We ran r²SCAN with spin–orbit coupling on free carriers (electrons) in GaIrMgTi (F-43m) (remark: The undoped crystal's own electrons and holes change the coefficient by 10 μV/K or more up to 10¹⁹ per cm³ at 900 K, and the second set's often at heavier doping and lower temperature too. Those values hang on the gap, and on giving electrons and holes the same relaxation time. HSE06 gives these bands a gap of 1.49 eV) and found that its Seebeck coefficient at 600 K (doping 1e+18 per cm³) is -857 μV/K, its Seebeck coefficient at 600 K (doping 1e+19 per cm³) is -659 μV/K, its Seebeck coefficient at 600 K (doping 1e+20 per cm³) is -462 μV/K and its Seebeck coefficient at 600 K (doping 1e+21 per cm³) is -269 μV/K.

We ran HSE06 on 2H-MoSe2 (P63/mmc) and found that its electronic permittivity is 12.6, its refractive index is 3.54, its birefringence is 1.415, its reflectance below the gap is 0.313 and its electronic polarisability is 11.7 Å³ per formula unit. In the lab, MoSe2 (P63/mmc) shows an electronic permittivity of 17.1 (2H, in the basal plane, infrared reflectivity), a refractive index of 4.93 (2H, at 590 nm, Kramers-Kronig reflectivity) and a size of the birefringence of 1.44 (layered, uniaxial, at 1550 nm, optically negative, spectroscopic ellipsometry).

When CsLiCl2 (C2/c) is calculated with r²SCAN+rVV10, the formation energy is -2.23 eV per atom.

When hole-type charge carriers in F$_{6}$InScSn (P3m1) is calculated with r²SCAN with spin–orbit coupling (remark: The holes are so heavy that they may hop rather than move in bands, which the calculation assumes), the highest power factor over relaxation time (300 K) is 9.7 ×10¹⁰ W/(m K² s), the highest power factor over relaxation time (600 K) is 12 ×10¹⁰ W/(m K² s) and the highest power factor over relaxation time (900 K) is 11 ×10¹⁰ W/(m K² s).

We ran r²SCAN+U on Co(BF4)F (C2/c) and found that its formation energy is -2.75 eV per atom.

When Na2ZnO2 (P21/c) is calculated with r2SCAN (remark: without LO-TO splitting), the highest zone-center phonon frequency is 607 cm⁻¹.

We ran r²SCAN with spin–orbit coupling on holes in In2S3 (Imm2) and found that its Seebeck coefficient at 900 K (doping 1e+18 per cm³) is 708 μV/K, its Seebeck coefficient at 900 K (doping 1e+19 per cm³) is 518 μV/K, its Seebeck coefficient at 900 K (doping 1e+20 per cm³) is 321 μV/K and its Seebeck coefficient at 900 K (doping 1e+21 per cm³) is 130 μV/K.

When hole-type charge carriers in Ge$_{2}$MgTb$_{2}$ (P4/mbm) is calculated with r²SCAN with spin–orbit coupling (remark: The undoped crystal's own electrons and holes change the coefficient by 10 μV/K or more up to 10²¹ per cm³ at 300 K, up to 10²¹ at 600 K and up to 10²¹ at 900 K, and the second set's often at heavier doping and lower temperature too. Those values hang on the overlap, and on giving electrons and holes the same relaxation time. r2SCAN can close a real gap. In the DFT code and without spin-orbit coupling, HSE06 gives these bands no gap), the Seebeck coefficient at 900 K (doping 1e+18 per cm³) is 6 μV/K, the Seebeck coefficient at 900 K (doping 1e+19 per cm³) is 6 μV/K, the Seebeck coefficient at 900 K (doping 1e+20 per cm³) is 6 μV/K and the Seebeck coefficient at 900 K (doping 1e+21 per cm³) is 6 μV/K.

We ran r²SCAN+rVV10 on Ba2BiAlS5 (Cmc21) (remark: without LO-TO splitting) and found that its highest zone-center phonon frequency is 485 cm⁻¹.

When free carriers (electrons) in lithium hypophosphite (C2/m) is calculated with r²SCAN with spin–orbit coupling, the Seebeck coefficient at 600 K (doping 1e+18 per cm³) is -678 μV/K, the Seebeck coefficient at 600 K (doping 1e+19 per cm³) is -480 μV/K, the Seebeck coefficient at 600 K (doping 1e+20 per cm³) is -285 μV/K and the Seebeck coefficient at 600 K (doping 1e+21 per cm³) is -115 μV/K.

We ran r²SCAN+rVV10 on BaS$_{2}$Zn (Pnma) (for T = 300 K) and found that its lattice thermal conductivity within one 100 nm grain (a) is 0.95 W/(m K), its lattice thermal conductivity within one 100 nm grain (b) is 1.8 W/(m K) and its lattice thermal conductivity within one 100 nm grain (c) is 0.95 W/(m K).

We ran r²SCAN with spin–orbit coupling on free carriers (electrons) in In$_{4}$S$_{3}$ (Pnnm) (remark: The undoped crystal's own electrons and holes change the coefficient by 10 μV/K or more up to 10¹⁸ per cm³ at 900 K, and the second set's often at heavier doping and lower temperature too. Those values hang on the gap, and on giving electrons and holes the same relaxation time. r2SCAN usually makes a gap too narrow. HSE06 gives these bands a gap of 1.03 eV) and found that its highest power factor over relaxation time (with a coefficient of at least 100 microvolt per K, 300 K) is 2.4 ×10¹⁰ W/(m K² s) and its highest power factor over relaxation time (with a coefficient of at least 100 microvolt per K, 600 K) is 17 ×10¹⁰ W/(m K² s).

We ran r²SCAN and r²SCAN+rVV10 on CdMoTeO6 (P-421m) (remark: signs depend on the cell's orientation) and found that its electrons' part of the Pockels coefficient (r41) is -1.20 pm/V and its electrons' part of the Pockels coefficient (r63) is -0.97 pm/V.

We ran r²SCAN+rVV10 on Ba3Sr3Bi2N2 (P63/mmc) (at 300 K) and found that its lattice thermal conductivity within one 100 nm grain (a) is 0.75 W/(m K), its lattice thermal conductivity within one 100 nm grain (b) is 0.75 W/(m K) and its lattice thermal conductivity within one 100 nm grain (c) is 0.91 W/(m K).

We ran PBEsol with spin–orbit coupling on MgPPt$_{5}$ (P4/mmm) and found that its plasma energy is 3.8 eV, its root mean square Fermi speed is 0.44 ×10⁶ m/s, its coupling weighted logarithmic mean phonon energy is 13 meV, its coupling weighted root mean square phonon energy is 18 meV, its lambda times mean square phonon energy is 78 meV² and its phonon energy below which half of lambda lies is 12 meV.

When Sb2Se2S (R-3m) is calculated with r²SCAN+rVV10, the volume is 26.2 Å³ per atom.

We ran HSE06 with spin–orbit coupling on hole-type charge carriers in magnesium dititanate (C2/c) and found that its Seebeck coefficient at 300 K (doping 1e+18 per cm³) is 683 μV/K, its Seebeck coefficient at 300 K (doping 1e+19 per cm³) is 485 μV/K, its Seebeck coefficient at 300 K (doping 1e+20 per cm³) is 290 μV/K and its Seebeck coefficient at 300 K (doping 1e+21 per cm³) is 129 μV/K.

When CdCu$_{2}$S$_{2}$SnTe$_{2}$ (Fmm2) is calculated with r²SCAN+rVV10, the states at Fermi level with spin-orbit coupling is 0.005 per eV per atom.

We ran r²SCAN with spin–orbit coupling on hole-type charge carriers in Ba$_{2}$SnTe$_{3}$ (C2/c) and found that its Seebeck coefficient at 900 K (doping 1e+18 per cm³) is 771 μV/K, its Seebeck coefficient at 900 K (doping 1e+19 per cm³) is 573 μV/K, its Seebeck coefficient at 900 K (doping 1e+20 per cm³) is 374 μV/K and its Seebeck coefficient at 900 K (doping 1e+21 per cm³) is 172 μV/K.

When BaMnO$_{6}$Te (P312) is calculated with r²SCAN+U, the rms displacement at 298 K (O, c) is 0.094 Å and the rms displacement at 298 K (O, perpendicular to c) is 0.087 Å.

When CaO$_{6}$Si$_{2}$V (C2/c) is calculated with r²SCAN+U (remark: without LO-TO splitting), the highest zone-center phonon frequency is 1053 cm⁻¹.

When hole-type charge carriers in NPSr$_{2}$Zn (P2$_{1}$/m) is calculated with r²SCAN with spin–orbit coupling, the Seebeck coefficient at 600 K (doping 1e+18 per cm³) is 567 μV/K, the Seebeck coefficient at 600 K (doping 1e+19 per cm³) is 370 μV/K, the Seebeck coefficient at 600 K (doping 1e+20 per cm³) is 183 μV/K and the Seebeck coefficient at 600 K (doping 1e+21 per cm³) is 32 μV/K.

We ran r²SCAN+U and HSE06 on B$_{7}$ClCr$_{3}$O$_{13}$ (F-43c) and found that its elastic constant (C11) is 348 GPa, its elastic constant (C12) is 83.2 GPa and its elastic constant (C44) is 86.1 GPa.

We ran r²SCAN+rVV10 on actinium chloride (P6$_{3}$/m) (for T = 300 K) and found that its median free path (heat carriers) is 30 nm, its median speed (heat carriers) is 1.8 km/s and its median lifetime (heat carriers) is 13 ps.

When HgK$_{2}$O$_{2}$ (I4/mmm) (for T = 300 K) is calculated with r2SCAN, the lattice thermal conductivity is 3.4 W/(m K), the isotopically pure lattice thermal conductivity is 3.4 W/(m K), the lattice thermal conductivity in 100 nm grains is 2.3 W/(m K), the lattice thermal diffusivity is 2.0 mm²/s, the isochoric heat capacity is 1.74 MJ/(m³ K) and the heat capacity weighted anharmonic linewidth percent of frequency is 4.0.

When Gd$_{3}$O$_{12}$Y$_{5}$ (P1) is calculated with r²SCAN and HSE06, the strongest infrared line is 349 cm-1, the strongest infrared line's intensity is 1850 km/mol, the total infrared intensity is 16742 km/mol and the highest polar longitudinal frequency is 617 cm-1.

We ran r²SCAN+U and HSE06 on KFeF4 (Cmcm) and found that its static dielectric constant is 6.6.

When ClLa$_{3}$O$_{8}$Si$_{2}$ (C2/c) (for T = 300 K) is calculated with r2SCAN, the frequency below which heat is carried in 100 nm grains (50%) is 69 cm-1 and the frequency below which heat is carried in 100 nm grains (90%) is 459 cm-1.

We ran r²SCAN+U on CoIrAsO6 (P-31c) (at 300 K) and found that its lattice thermal conductivity is 10 W/(m K), its isotopically pure lattice thermal conductivity is 10 W/(m K), its lattice thermal conductivity in 100 nm grains is 5.9 W/(m K), its lattice thermal diffusivity is 3.5 mm²/s, its isochoric heat capacity is 2.91 MJ/(m³ K) and its heat capacity weighted anharmonic linewidth percent of frequency is 1.4.

When holes in Ba3AlP3 (Cmce) is calculated with HSE06 with spin–orbit coupling, the Seebeck coefficient at 300 K (doping 1e+18 per cm³) is 573 μV/K, the Seebeck coefficient at 300 K (doping 1e+19 per cm³) is 376 μV/K, the Seebeck coefficient at 300 K (doping 1e+20 per cm³) is 190 μV/K and the Seebeck coefficient at 300 K (doping 1e+21 per cm³) is 56 μV/K.

When Bi2TeS2 (R3m) is calculated with r²SCAN+rVV10, the mean on site force constant (Bi) is 89 N/m, the mean on site force constant (Te) is 91 N/m and the mean on site force constant (S) is 64 N/m.

We ran r²SCAN+rVV10 on Ge$_{2}$S$_{5}$ (P-1) and found that its energy above hull is 60 meV/atom, its cohesive energy is 3.64 eV/atom and its density is 2.91 g/cm³.